Computed values

CuMnSb in No. 119, ε$_{biax}$ = -1% in the (001) plane by MACE-MPA-0 (machine-learned potential) => volume 18.9 Å³ per atom
SnGe$_{2}$Si$_{3}$N$_{8}$ in No. 6 by GGA-PBEsol => volume 12.0 Å³ per atom
Mo$_{4}$S$_{3}$Te$_{5}$ in No. 8, [010] axis strained uniaxially by -1.2% by rVV10 => volume 23.6 Å³ per atom
TaNbN2 in Pmma, -1% uniaxial strain along [010] by r²SCAN => volume 10.6 Å³ per atom
Ta$_{5}$TiC$_{6}$ in No. 65, [100] axis strained uniaxially by +1.5% by GGA-PBEsol => volume 10.9 Å³ per atom
In$_{3}$AlP$_{2}$As$_{2}$ in No. 8, ε$_{biax}$ = +3% in the (100) plane by LDA => volume 25.9 Å³ per atom
Cs$_{4}$Cu$_{6}$Te$_{5}$ in No. 157, ε$_{biax}$ = +0.8% in the (11-20) plane by GGA-PBE => volume 41.4 Å³ per atom
ScAlIn$_{2}$O$_{6}$ in No. 146, ε$_{biax}$ = -1.2% in the (10-10) plane by r²SCAN => volume 11.1 Å³ per atom
rock-salt SnS in Fm-3m by rev-vdW-DF2 => volume 25.5 Å³ per atom [measured: volume 24.39 Å³/atom (diffraction)]
Bi$_{3}$Te$_{2}$Se in No. 156, ε$_{biax}$ = +1% in the (0001) plane by LDA => volume 31.7 Å³ per atom
SrAl2PbO6 in Imm2 by GGA-PBE => volume 11.1 Å³ per atom
Cu$_{3}$SbSe$_{4}$ in No. 160, under 1.5 GPa pressure by PET-MAD-S 1.6 (machine-learned potential) => volume 22.1 Å³ per atom [measured: Cu3SbSe4 (I-42m) at ambient pressure: volume 22.59 Å³/atom (diffraction)]